{"compound": "Al2Cd3Si3O12", "space_group": "Ia-3d", "method": "r2SCAN meta-GGA", "shear modulus [GPa]": 93, "elastic modulus [GPa]": 238}
{"compound": "Ba4TiTe2O12", "space_group": "R-3m", "system": "O vacancy", "method": "the study of a defect in HSE06 (with r²SCAN's lattice and size correction)", "HSE06 donor ionization energy [eV]": 2.41, "HSE06-calculated depth of the deepest anion vacancy defect level, measured from the nearer of the VBM and CBM [eV]": 1.83}
{"compound": "VCoO4", "space_group": "P-1", "method": "r²SCAN+U", "crystallographic density D_x [g cm⁻³]": 5.28}
{"compound": "ZnGeN2", "space_group": "I-42d", "method": "r2SCAN meta-GGA", "E_b (hydrogenic donor) [meV]": 26.2, "effective donor Bohr radius a_D [Å]": 26.9, "total (electronic + ionic) dielectric constant ε_0 for screening of a point charge": 10.2}
{"compound": "H4OCdCl3F", "space_group": "C2/m", "system": "(001) face", "method": "HSE06, as a correction to r²SCAN+rVV10", "ionization energy I from DFT-HSE06 [eV]": 9.15, "electron affinity χ of the lowest-energy surface calculated with HSE06 [eV]": 5.20}
{"compound": "Sn2Pt9Tm", "space_group": "P-3m1", "system": "(0001) face", "method": "the study of adsorption in HSE06 (starting from r²SCAN's structures)", "hybrid-DFT (HSE06) adsorption energy for *H [eV]": -0.81, "hybrid-DFT (HSE06) adsorption energy for *S [eV]": -1.07, "HSE06 adsorption energy of H relative to that of S [eV]": 0.27}
{"compound": "Ga2PtMg", "space_group": "Cmcm", "system": "(112) face", "method": "r2SCAN meta-GGA", "WF [eV]": 4.23}
{"compound": "BiSbClF7", "space_group": "P-1", "method": "HSE06 hybrid DFT", "magnetization M [Bohr magnetons per atom]": 0.00}
{"compound": "Re4MnC3", "space_group": "P-6m2", "method": "r2SCAN meta-GGA", "maximum local moment m_max [μB]": 2.28, "saturation magnetization [T]": 0.00, "magnitude of the spin polarization at the Fermi level [%]": 0.00, "magnetic energy difference ΔE = E_other − E_FM (lowest-energy other order) [meV per magnetic atom]": -152}
{"compound": "W2ScCuO8", "space_group": "C2/c", "method": "HSE06 hybrid DFT", "calculated electronic band gap [eV]": 1.86}
{"compound": "Ti25Mo5N29", "space_group": "P4", "system": "neutral N vacancy", "method": "r2SCAN meta-GGA", "change in net magnetic moment per vacancy [μB]": 0.00}
{"compound": "Al2Li3SbTe2Br2", "space_group": "I-4m2", "method": "a fit to the RPA's screening (on r²SCAN's bands)", "range-separation parameter [Å⁻¹]": 1.11}
{"compound": "rhombohedral LaOF", "space_group": "R-3m", "method": "HSE06 hybrid DFT", "magnetization M [Bohr magnetons per atom]": 0.00}
{"compound": "Ta2SrO6", "space_group": "P4/m", "method": "HSE06 hybrid DFT", "mean atomic volume [Å³/atom]": 13.5, "observed": "Ta2SrO6 (Pnma): volume 13.12 Å³/atom (diffraction)"}
{"compound": "Al2ZnSiN4", "space_group": "I-42m", "method": "r2SCAN meta-GGA", "ε_∞ (r2SCAN)": 4.56}
{"compound": "ThCr2Si2-type BaRu2As2", "space_group": "I4/mmm", "method": "r2SCAN meta-GGA", "mean atomic volume [Å³/atom]": 21.5}
{"compound": "RuMo5Cs3Sb3Se3", "space_group": "Amm2", "method": "r²SCAN+rVV10", "mean atomic volume [Å³/atom]": 32.9}
{"compound": "CrCoSr2O8", "space_group": "P-1", "method": "r2SCAN meta-GGA", "maximum local moment m_max [μB]": 0.47, "saturation magnetization [T]": 0.07, "magnetic energy difference ΔE = E_other − E_FM (lowest-energy other order) [meV per magnetic atom]": 99.6}
{"compound": "Zn2In4Se7S", "space_group": "R3m", "method": "G₀W₀@r²SCAN (with r²SCAN's spin-orbit coupling added)", "calculated E_g^dir (G0W0+SOC) [eV]": 1.32, "calculated direct QP gap minus fundamental QP gap (G_0W_0, SOC included) [eV]": 0.06}
{"compound": "N2OC2F33P5", "space_group": "R3m", "method": "DD-r²SCANH", "DD-r2SCANH minimum direct gap minus fundamental gap [eV]": 0.02}
{"compound": "AlLi3GeO5", "space_group": "Pna21", "method": "HSE06 hybrid DFT", "calculated smallest direct gap [eV]": 6.09}
{"compound": "Al2VNbSi2", "space_group": "C2", "method": "r2SCAN meta-GGA", "incompressibility [GPa]": 144}
{"compound": "VTl3O4", "space_group": "P63", "method": "HSE06 hybrid DFT", "calculated smallest direct gap [eV]": 3.52, "calculated electronic band gap E_g with SOC included [eV]": 3.18}
{"compound": "Hf9Si8N16", "space_group": "P-62m", "method": "r2SCAN meta-GGA", "formation energy [eV atom⁻¹]": -1.41}